Computed values

* C$_{3}$H$_{6}$N$_{8}$ (P-1), under an applied pressure of 4 GPa: rVV10 (remark: doubtful) hole conductivity effective mass (directional harmonic mean) 3.058 m_0
* MgBe3Se4 (P-43m), -3% biaxial strain in the (001) plane: rSCAN hole conductivity effective mass (directional harmonic mean) 0.451 m_0, elastic strain energy 12.97 meV per atom, mean in-plane normal stress in the tension-positive convention -3.682 GPa
* BSe (R-3m), under an applied pressure of 4 GPa: r2SCAN+D4 hole conductivity effective mass (directional harmonic mean) 0.443 m_0
* Zn$_{2}$SeS (Pmc2$_{1}$): DFT-PBEsol hole conductivity effective mass (directional harmonic mean) 0.352 m_0, median of the energy distribution of optical transitions 5.633 eV
* Ca$_{2}$PdH$_{4}$ (I4/mmm): DFT (LDA) hole conductivity effective mass (directional harmonic mean) 0.866 m_0, Hill shear modulus 36.13 GPa, Hill-averaged Young's modulus 90.40 GPa, elastic modulus C$_{11}$ 118.2 GPa, elastic modulus C$_{12}$ 26.93 GPa
* BeCu$_{2}$SiS$_{4}$ (Ama2): DFT (LDA) hole conductivity effective mass (directional harmonic mean) 0.564 m_0, E − E(I-42m ordering) -0.903 meV per atom
* C4H12Si (Pnma), at 4 GPa: r2SCAN+D4 hole conductivity effective mass (directional harmonic mean) 1.457 m_0
* C10H10Cl2CdN6O2 (P-1): rVV10 (remark: doubtful: the cell isn't fully relaxed) hole conductivity effective mass (directional harmonic mean) 2.682 m_0
* 3R-WS$_{2}$: TASK hole conductivity effective mass (directional harmonic mean) 0.686 m_0; vs measured: WS2 (single layer, P63/mmc): hole mass = 0.4 m_e (monolayer, film, 110 K, ARPES)
* 3R-MoSe2 (R3m), -2% uniaxial strain along [0001]: LAK hole conductivity effective mass (directional harmonic mean) 0.870 m_0; vs measured: MoSe2 (P63/mmc): hole mass = 0.6 m_e (monolayer, 80 K, micro-ARPES)
* BeCd3Te3S (R3m): TPSS (remark: doubtful) hole conductivity effective mass (directional harmonic mean) 0.382 m_0
* Pd$_{2}$TeSeO$_{6}$ (Cm), uniaxial ε_[010] = +2%, ε$_{⊥}$ = 0: rVV10 (remark: doubtful) hole conductivity effective mass (directional harmonic mean) 2.466 m_0
* C6H18SSi2 (C2/c), at 6 GPa: rVV10 (remark: doubtful) hole conductivity effective mass (directional harmonic mean) 2.970 m_0
* C$_{14}$H$_{18}$Ag$_{2}$Cl$_{4}$N$_{2}$ (C2/m), under biaxial strain of +3% in the (001) plane, other dimensions fixed: rVV10 (remark: doubtful) hole conductivity effective mass (directional harmonic mean) 3.118 m_0
* Rb3KCu2Sb2 (Pm): mBJ (remark: doubtful) hole conductivity effective mass (directional harmonic mean) 2.749 m_0
* Mg$_{2}$GeO$_{4}$ (Fd-3m), under an applied pressure of 10 GPa: r2SCAN+D3(BJ) hole conductivity effective mass (directional harmonic mean) 0.949 m_0